First-principles data

r²SCAN predicts that Mo8 Nb1 Ta1 W2 in P-1 (biaxial ε∥ = -1.2%, (100) plane) has a softest optical mode frequency at q = 0 (negative if unstable) of 130.5 cm-1. CHGNet 0.3.0 (machine-learned potential) predicts that Sr4ZrPb3O12 in P-1 (-0.8% biaxial strain in the (010) plane) has an energy relative to the unstrained structure of 0.893 meV/atom and a direction-averaged in-plane stress σip (positive for tension) of -1.208 GPa. AM05 gives Cu1 Ni1 P2 Sr2 in P-6m2 a volume of 19.8 Å³ per atom. PBEsol+DMFT predicts that N3 Sc2 Ti1 in Immm (in the unit cell of Sc2ZrN3) has a calculated VBM–CBM gap of 0.00 eV. r²SCAN predicts that C2 Mo1 Si2 Ti3 in Pmm2 has an enthalpy of formation of -0.29 eV atom⁻¹. HSE06 predicts that In2 Mg1 Se6 Zn2 in P1 (biaxial ε∥ = -2%, (100) plane) has a volume of 26.2 Å³ per atom. GFN1-xTB (tight binding) predicts that Al1 B4 N5 in I-4 has a volume of 6.9 Å³ per atom. optB88-vdW gives Ca2CuO3 in Immm (+2% biaxial strain in the (100) plane, other dimensions held) a calculated VBM–CBM gap of 0.00 eV. As measured, unstrained Ca2CuO3 (Immm) has a band gap of 1.7 eV (electron spectroscopy). r²SCAN predicts that Cu1 Na1 Se1 in Cmcm has a largest Se–ligand distance in the first coordination shell of 2.269 Å. r²SCAN predicts that Ag1 Cu1 In2 S4 in I-4 has a volume of 22.8 Å³ per atom. rVV10 gives Cu2Bi2O2SSe in P4mm (-2.4% uniaxial strain along [001]) a softest optical mode frequency at q = 0 (negative if unstable) of 40.52 cm-1. PET-MAD-S 1.6 (machine-learned potential) gives Cu2 La1 Sb2 Sr1 in P-3m1 an enthalpy of formation of -0.88 eV atom⁻¹. r2SCAN+D3(BJ) gives Mo1 Re2 S4 Se1 Te1 in Cm a volume of 19.5 Å³ per atom. r²SCAN predicts that Ag3 Cu1 O2 in C2/m has a volume of 14.8 Å³ per atom. MACE-MPA-0 (machine-learned potential) gives Ca1 O6 Pb1 Sr1 Zr1 in R3 (-1.6% strain applied along the [1-100] axis) a volume of 14.5 Å³ per atom. MACE-MPA-0 (machine-learned potential) gives Au3Ag4 in Immm a VRH shear modulus G of 26.50 GPa, a polycrystalline Young's modulus (Hill) of 73.02 GPa, a Poisson's ratio (Voigt–Reuss–Hill average) of 0.378, a speed of sound (longitudinal, polycrystalline) of 3.163 km s⁻¹, an aggregate shear-wave velocity VS of 1.401 km s⁻¹ and a Debye temperature ΘD from the average sound velocity of 179.8 K. PBEsol gives Ge1 Pt2 Si1 Ti2 in P-4m2 (remark: doubtful) a conduction-band effective mass of 0.54 m_e. PBEsol gives Ni1 Pt2 W1 in I-4m2 (in the unit cell of TaPt2Ni) a net magnetization of 0.00 μB/atom. LDA gives manganese in R-3m (biaxial ε∥ = -1%, (0001) plane) a volume of 9.9 Å³ per atom. When unstrained Mn (I-43m) is measured, the volume is 12.20 Å³/atom (diffraction). PBEsol gives Au3 Nb1 in P6_3/mmc a softest optical mode frequency at q = 0 (negative if unstable) of 23.77 cm-1, a phonon-limited basal-plane resistivity at 300 K of 70.16 μΩ·cm, a ρph(300 K) along c of 77.81 μΩ·cm, a λe-ph of 0.859 and an electronic mean free path ℓ at 300 K of 2.265 nm. MACE-MPA-0+D3(BJ) (machine-learned potential) predicts that KNbS2 in P-6m2 has a volume of 19.7 Å³ per atom. In experiments on KNbS2 (P63/mmc), the volume is 19.65 Å³/atom (diffraction). HISS gives CsBaBr3 in I4/mcm a volume of 46.1 Å³ per atom. r²SCAN predicts that Rh1 Ru2 in P6_3/mmc has a volume of 13.6 Å³ per atom. r²SCAN predicts that TiP2O6F2 in P-3 (remark: doubtful) has a conduction-band effective mass of 2.02 m_e. AM05 gives As1 Au1 Ba2 in R-3m a softest optical mode frequency at q = 0 (negative if unstable) of 62.67 cm-1. r2SCAN+SOC predicts that Cr1 Mo1 Pt8 in P4/m has a density of states N(E) averaged over approximately EF ± 0.2 eV of 0.999 states/eV per atom, a max. atomic spin moment ms of 3.147 Bohr magnetons and a largest orbital moment magnitude on any atom of 0.082 Bohr magnetons. PBEsol gives Be1 Te3 Zn2 in P3m1 (at 2 GPa) a softest optical mode frequency at q = 0 (negative if unstable) of 34.00 cm-1. PET-OMat-S (machine-learned potential) predicts that Pd1 Pt1 Ta2 in Cmmm has a volume of 16.4 Å³ per atom. HSE06 predicts that Ir1 Ni2 Pd1 Si2 in P4mm has a bulk modulus K of 239 GPa. r²SCAN gives AuLiCuPSe4 in I-4 (+1% uniaxial strain along [001]) (remark: without LO-TO splitting) a maximum zone-center phonon frequency (no LO-TO splitting) of 384 cm-1. PBEsol predicts that Ti6Ru2Zn3Cd in I4mm has a calculated density of 7.272 g/cm^3, an avg. NN distance rNN of 2.673 Å, a unit-cell edge length a of 4.350 Å, a unit cell dimension c of 19.25 Å, an average distance from Zn to its 8 nearest neighbors of 2.723 Å and an average distance from Cd to its 8 nearest neighbors of 2.796 Å. HSE06 predicts that N2 Ta1 V1 in P321 has a volume of 10.2 Å³ per atom.